compound, space group, case, theory, remark, result, experiment
triclinic CaGe2O5, -, -, DFT-r2SCAN, -, calculated density 4.85 g cm⁻³; decomposition energy (negative if stable) -11 meV atom⁻¹; cohesive energy (E_coh) 5.29 eV/atom, CaGe2O5 (phase not stated): density = 4.86 g/cm³
orthorhombic AlY, Cmcm, -, r2SCAN+rVV10, -, computed band gap 0.00 eV, -
ErIrP, Pnma, (210) surface, DFT-r2SCAN, -, vacuum work function 3.79 eV, -
YB, R-3m, -, DFT-r2SCAN, -, modulus of elasticity in shear 36 GPa; Young's modulus 95 GPa, -
orthorhombic MnNbB3, Cmcm, -, DFT-PBEsol, -, magnetic moment per atom 0.00 μB/atom, -
Li3Cr2VO6, C2/m, -, r2SCAN+U, -, calculated density 4.26 g cm⁻³; decomposition energy (negative if stable) 6 meV atom⁻¹, -
orthorhombic bismuth chromite, Pnma, -, DFT-HSE06, -, maximum on-site magnetic moment 2.43 μ_B; volume magnetization μ0M 0.00 T; energy by which FM order is favored over the best competing order -33 meV per magnetic atom, "BiCrO3 (C2/c): saturation moment per atom = 0.01 μB (in a saturating field, approximate weak net moment of antiferromagnet, below 120 K); BiCrO3 (C2/c): ordered moment = 2.55 μB (for Cr, by neutron diffraction)"
hexagonal AlMgY, P-62m, -, DFT-r2SCAN, -, bulk modulus 60 GPa, -
monoclinic AlGa3N4, Pm, Na_Al, "the study of a defect (r2SCAN, against HSE06's band edges, with one trapped carrier's self-interaction removed)", -, "E_form (mid-gap Fermi level, growth conditions favoring the defect) 4.12 eV", -
rhombohedral CuGeAsS, R3m, -, DFT-r2SCAN, -, calculated density 5.03 g cm⁻³; decomposition energy (negative if stable) -18 meV atom⁻¹; cohesive energy (E_coh) 3.65 eV/atom, -
rhombohedral TaNaN2, R-3m, "neutral V_N, under nitrogen-rich conditions", DFT-r2SCAN, -, formation energy E_f 3.21 eV, -
Ho2Be2SiO7, P-421m, -, DFT-HSE06, 4f levels left out, computed minimum direct energy gap 6.92 eV, -
orthorhombic Ga2MgGeN4, Pmn21, neutral V_Ga, DFT-r2SCAN, -, total magnetic moment change ΔM upon vacancy formation 3 μ_B, -
rhombohedral ScAuS2, R-3m, (01-12) slab, r2SCAN+rVV10, -, surface formation energy 0.58 J/m², -
tetragonal In3IrSc4, P4/mmm, -, r2SCAN+rVV10, the magnetic order is undecided, magnetic moment per atom 0.12 μB/atom, -
trigonal VIn2Te4, P-3m1, -, r2SCAN+rVV10, -, computed band gap 0.32 eV, -
rhombohedral Fe7Ge3, R-3m, -, r2SCAN+rVV10, -, bulk modulus 141 GPa, -
Mg5Cd2In5, C2/m, -, DFT-r2SCAN, -, bulk modulus 47 GPa, -
hexagonal Au3Co2Hf3, P-62m, -, DFT-r2SCAN, -, maximum on-site magnetic moment 0.74 μ_B; volume magnetization μ0M 0.00 T; Fermi-level spin polarization magnitude 0.00 %; energy by which FM order is favored over the best competing order -13 meV per magnetic atom, -
rhombohedral W2Ba3O9, R-3c, -, DFT-r2SCAN, -, modulus of elasticity in shear 26 GPa; Young's modulus 69 GPa, -
orthorhombic Au2O7Se2, Pcca, without spin polarization, r2SCAN+rVV10, -, V/N 15.9 A^3/atom, Au2O7Se2 (Pba2): volume = 14.18 Å³/atom (diffraction)
orthorhombic Fe4YGe2, Pnnm, -, DFT-r2SCAN, -, calculated density 7.20 g cm⁻³; decomposition energy (negative if stable) 42 meV atom⁻¹; cohesive energy (E_coh) 4.66 eV/atom; total density of states (TDOS) at EF 0.47 per eV per atom, -
tetragonal PbCd8Ag4, I4/mmm, (1 0 0) slab, DFT-r2SCAN, -, H adsorption energy (r2SCAN) 0.234 eV; E_ads of CO (r2SCAN) -0.09 eV; E_ads(H) − E_ads(CO) (r²SCAN) 0.32 eV, -
triclinic Mo6Th2SrK2O24, P-1, Ta_Mo, "the study of a defect (r2SCAN, against HSE06's band edges)", -, "E_form (mid-gap Fermi level, growth conditions favoring the defect) 1.50 eV", -